InGa2Al3P6 (space group P3m1, No. 156) / hybrid DFT (HSE06) / CBM effective mass: 0.31 mₑ
Cd4Hg3S6Se (space group R3m, No. 160), external pressure of 4 GPa / DFT (r2SCAN) / ΔV/V_0: -5.799 %
BeCu2Br3Cl (space group Cm, No. 8) / DFT (r2SCAN) / average distance from Cl to its 3 nearest neighbors: 2.227 Å / average distance from Br to its 3 nearest neighbors: 2.363 Å
LaNiZnSi (space group R3m, No. 160) / HSE12+SOC / average volume per atom: 19.0 Å^3/atom
RhCuAl4 (space group R-3m, No. 166) / r²SCAN+rVV10 / density of electronic states g(E) within roughly 0.2 eV on either side of the Fermi level: 0.344 states/eV per atom
CdSnTeO6 (space group P312, No. 149) / DFT (PBEsol) / average volume per atom: 12.9 Å^3/atom
AgGaSe2O8 (space group C2/m, No. 12) / GAM / ΔE_f: -0.71 eV per atom
HfNi2Si3 (space group P-4m2) / HISS / density of electronic states g(E) within roughly 0.2 eV on either side of the Fermi level: 0.209 states/eV per atom
ZnCd3Se2Te2 (space group Amm2) / DFT (PBEsol) / average volume per atom: 29.5 Å^3/atom
Pd5InGe (space group P4/mmm) / MACE-MPA-0 (machine-learned potential) / elastic constant C44: 55.43 GPa / Voigt-Reuss-Hill Poisson ratio ν_VRH: 0.341 / longitudinal sound velocity v_l (polycrystalline): 4.422 km s⁻¹ / shear sound speed (polycrystalline): 2.171 km s⁻¹ / Debye characteristic temperature from elastic data: 284.7 K
CsInBr3 (space group Fm-3m, No. 225) / DFT (PBEsol) / theoretical band gap: 0.40 eV
CsRb2CeCl6 (space group R3, No. 146) / DFT (r2SCAN) / isotropic shear modulus μ (Hill approximation): 4.06 GPa / Young's modulus (Voigt–Reuss–Hill average): 11.07 GPa / elastic constant C11: 22.46 GPa / elastic constant C12: 15.11 GPa / elastic constant C13: 10.57 GPa / elastic constant C33: 13.25 GPa
Lu2RuNi3 (space group R-3m, No. 166), under biaxial strain of -3.6% in the (10-10) plane, other dimensions fixed / rev-vdW-DF2 / density of electronic states g(E) within roughly 0.2 eV on either side of the Fermi level: 0.844 states/eV per atom
HfTiMo2Si4 (space group Pm, No. 6) / DFT (PBEsol) / wavenumber of the lowest-lying optical phonon at the Brillouin zone centre (negative if imaginary): 116.2 1/cm
C2F6S (space group P21/m, No. 11), external pressure of 1 GPa / DFT (LDA) / average volume per atom: 11.7 Å^3/atom
HfPbGe2O8 (space group P2/m, No. 10), with the lattice vectors of HfSnGe2O8 / DFT (r2SCAN) / theoretical lowest direct bandgap: 1.498 eV
Al2Se5 (space group I4/m, No. 87), under biaxial strain of +1% in the (001) plane / DFT (PBEsol) (remark: without LO-TO splitting) / maximum zone-center phonon frequency (no LO-TO splitting): 401 1/cm
MgBeAsH (space group P3m1) / DFT (r2SCAN) / wavenumber of the lowest-lying optical phonon at the Brillouin zone centre (negative if imaginary): 118.9 1/cm
Ta2CrRu (space group P4/mmm) / BLYP / average volume per atom: 15.9 Å^3/atom
V2Al5Zn (space group Cmmm) / DFT (r2SCAN) / average volume per atom: 14.4 Å^3/atom
LaCrO4 (space group I41/a, No. 88) / DFT (PBEsol) / bulk modulus B_0: 136 GPa
alpha-SnS (space group Pnma), +3% biaxial strain in the (100) plane / DFT (r2SCAN) / average volume per atom: 26.4 Å^3/atom [observed: unstrained SnS (Pnma): volume = 24.19 Å³/atom (diffraction)]
L12 NiAu3 / DFT (r2SCAN) / average volume per atom: 15.8 Å^3/atom
YGa4AlAs6 (space group P3m1, No. 156) / r²SCAN+D3(BJ) / average volume per atom: 24.1 Å^3/atom